Simulation summary

crystal & symmetry & case & theory & result & measured \\
\hline
tetragonal ruthenium tetroxide & I-42m & at 3 GPa & MN12-SX & calculated smallest direct gap 3.924 eV & - \\
Sc2STeSe & P2/m, No. 10 & - & rVV10 & calculated smallest direct gap 0.247 eV & - \\
fluorite-type strontium chloride & - & -1.6% uniaxial strain along [110] & GW (G0W0 from r2SCAN) & calculated smallest direct gap 8.235 eV & unstrained SrCl2 (Fm-3m): band gap 7.5 eV (Cl K and L2) \\
rhombohedral tellurium trioxide & R-3c & -4.5% biaxial strain in the (11-20) plane, other dimensions held & WC & calculated smallest direct gap 2.132 eV & - \\
Be3CdZn3Se7 & R3m & - & HISS & calculated smallest direct gap 2.701 eV & - \\
NbOsP & F-43m & - & HSE06 & calculated smallest direct gap 2.274 eV; directionally averaged hole effective mass (harmonic mean) 0.466 m_0; VRH shear modulus G 88.46 GPa; VRH Young's modulus 236.3 GPa; C$_{11}$ 330.3 GPa; C$_{12}$ 194.2 GPa & - \\
rhombohedral GaAl$_2$B$_2$P$_5$ & R3m & on the lattice of GaAl2B2As5 & HSE06 & calculated smallest direct gap 1.555 eV & - \\
tetragonal Mg$_2$Cd$_3$ZnSe$_6$ & P-4m2 & - & DD-r2SCANH & calculated smallest direct gap 2.756 eV & - \\
tetragonal Ca$_2$SeH$_2$ & I4/mmm & - & HSE06 & calculated smallest direct gap 3.232 eV; directionally averaged hole effective mass (harmonic mean) 0.663 m_0; VRH shear modulus G 28.80 GPa; VRH Young's modulus 72.66 GPa; C$_{11}$ 129.8 GPa; C$_{12}$ 10.71 GPa & - \\
monoclinic ordered HgS$_{0.25}$Se$_{0.75}$ & Cm & - & revM11 & calculated smallest direct gap 3.857 eV & - \\
monoclinic CsKBe$_2$Br$_6$ & Cm & +0.75% biaxial strain in the (100) plane & HSE06 & calculated smallest direct gap 5.735 eV & - \\
cubic Cs$_2$LiAlCl$_6$ & Fm-3m & at 1 GPa & WC & calculated smallest direct gap 3.823 eV & - \\
SrAl2S4 & I422 & - & r2SCAN & calculated smallest direct gap 4.430 eV & - \\
monoclinic RbPBr$_6$ & C2/m & +3% biaxial strain in the (001) plane, other dimensions held & r2SCAN+D3(BJ) & calculated smallest direct gap 0.961 eV & - \\
orthorhombic BeCd$_2$Te$_3$ & Cmc2$_1$ & on the lattice of BeHg2Te3 & HSE06 & calculated smallest direct gap 2.241 eV & - \\
KAsF6 & R-3 & +1.5% uniaxial strain along [0001] & PBEsol & calculated smallest direct gap 5.276 eV & - \\